Calculated properties

formula & space group & system & functional & remark & result & experimental value \\
\hline
Al5Sb4As & R-3m & - & r²SCAN & - & ρ$_{calc}$ 5.168 g/cm^3; mean nearest-neighbor separation 2.788 Å; cell parameter a 3.927 Å; length of lattice vector c 50.29 Å; mean distance between the antimony site and the 6 closest atoms 2.857 Å & - \\
Ge$_2$PN$_3$ & P2$_1$ & - & evGW0@r²SCAN & - & calculated E$_{gap}$ 1.76 eV & - \\
Li$_2$CaAg$_2$P$_2$ & R$\bar{3}$m & biaxially strained by -2.4% in the (10$\bar{1}$0) plane & PET-MAD-S 1.6 (machine-learned potential) & - & V/N 16.9 Å3/atom & - \\
Zr$_4$AsSe$_5$ & C2/m & biaxially strained by +2.4% in the (001) plane & r²SCAN & - & cell parameter a 16.98 Å; cell length b 3.908 Å; length of lattice vector c 7.583 Å; ρ$_{calc}$ 5.641 g/cm^3; mean nearest-neighbor separation 2.711 Å; minimum distance from Zr to its nearest neighbors 2.669 Å & - \\
CsHBr$_2$ & I4/mcm & +2.25% [110]/[001] shear strain & HSE06 & - & mean nearest-neighbor separation 2.212 Å; minimum distance from Cs to its nearest neighbors 3.752 Å; longest Cs–X distance (X = first-shell neighbor) 3.822 Å & - \\
MgCd$_3$SeTe$_3$ & Cm & - & PBEsol & without LO-TO splitting & maximum zone-center phonon frequency (no LO-TO splitting) 269 cm-1 & - \\
MgMnRh$_2$ & R$\bar{3}$m & - & AM05 & doubtful: it includes the strain energy of another functional's geometry & heat of formation -0.24 eV atom⁻¹ & - \\
CoPtBr$_6$ & C2/m & AFM, alternating (001) planes & LDA & - & max. atomic spin moment m$_s$ 2.285 μ_B & - \\
TiNbSi$_4$ & C2/m & - & r²SCAN & - & V/N 14.6 Å3/atom & - \\
ZnOsPd$_6$ & P4/mmm & - & HSE03 & - & density of states within about 0.2 eV of the Fermi energy 0.518 states/eV per atom & - \\
Fe$_4$IrCoGe$_2$ & P$\bar{4}$m2 & - & HISS & - & magnetic moment per atom 1.54 μB per atom & - \\
MgCdSc$_3$Ag & I4/mmm & biaxially strained by -1% in the (110) plane & r²SCAN & - & strain perpendicular to the (110) plane 1.102 % & - \\
UVC$_2$ & Pnma & +2.25% uniaxial deformation along [001], cell otherwise fixed & r²SCAN & - & calculated E$_{gap}$ 0.00 eV & - \\
cubic indium mononitride & - & under an applied pressure of 15 GPa & r²SCAN & - & V/N 14.3 Å3/atom & InN (P63mc) at ambient pressure: volume 15.39 Å³/atom (diffraction) \\
Pb$_2$ZnSnTe$_4$ & P2/m & - & HSE06 & doubtful: it includes the strain energy of another functional's geometry & heat of formation -0.33 eV atom⁻¹ & - \\
Lu$_2$ScAlO$_6$ & C2/m & - & r²SCAN+D3(BJ)-ATM & doubtful: it includes the strain energy of another functional's geometry & heat of formation -3.69 eV atom⁻¹ & - \\
ScMnFe2C & P4/mmm & - & PBEsol & doubtful; without LO-TO splitting & maximum zone-center phonon frequency (no LO-TO splitting) 686 cm-1 & - \\
B27 titanium monosilicide & - & - & TM & - & density of states within about 0.2 eV of the Fermi energy 0.294 states/eV per atom & - \\
Sb$_2$Te$_3$ (diantimony tritelluride) & I4$_1$md & - & LDA & - & calculated E$_{gap}$ 0.00 eV & Sb2Te3 (tetradymite, R-3m): band gap 0.3 eV (298 K) \\
CsBiSSe & R3m & biaxially strained by +1.6% in the (0001) plane & r²SCAN+SOC & - & V/N 33.3 Å3/atom & - \\
In2ZrSe3 & P21/m & +1.2% biaxial strain in the (010) plane & rev-vdW-DF2 & - & E$_{strain}$ 1.301 meV/atom; mean in-plane stress σ$_∥$ (positive = tensile) 0.659 GPa & - \\
Rb3K2HgSb2 & R-3m & - & r²SCAN+SOC & - & heat of formation -0.47 eV atom⁻¹ & - \\
PbHg$_2$SeTe$_2$ & P3m1 & under an applied pressure of 2 GPa & PBEsol & - & V/N 34.1 Å3/atom & - \\
Cu$_2$InAlO$_4$ & P2/m & - & SevenNet-l3i5 (machine-learned potential) & - & V/N 12.1 Å3/atom & - \\
Mg$_3$SnSeTe$_3$ & R3m & - & r²SCAN & - & V/N 26.6 Å3/atom & - \\
Cd$_5$Hg$_2$S$_6$Se & R3m & - & AK13 & - & electron effective mass m* 0.24 m_0 & - \\
Pt$_2$Cu$_2$Mn & R$\bar{3}$m & - & WC & not the ground state & magnetic moment per atom 0.75 μB per atom & - \\
BaFeSbO6 & P312 & - & HSE06+BSE & - & binding energy of the lowest zero-momentum exciton 1.051 eV; spectral position of the lowest-energy bright exciton 1.907 eV & - \\
In2Ga2PAs3 & Cc & P1 order with 58% unlike pairs & PBEsol & - & V/N 24.7 Å3/atom & - \\
BaPbUCoO$_6$ & P4/nmm & - & SevenNet-0 (machine-learned potential) & - & polycrystalline transverse sound velocity 2.304 km s⁻¹; θ$_D$ from the mean sound velocity 306.9 K & - \\
Ta$_4$Ni$_3$ & P6/mmm & - & BEEF-vdW & - & V/N 15.0 Å3/atom & - \\
Ti (titanium) & P6/mmm & - & HSE12s & - & V/N 16.9 Å3/atom & Ti (P63/mmc): volume 17.66 Å³/atom (diffraction) \\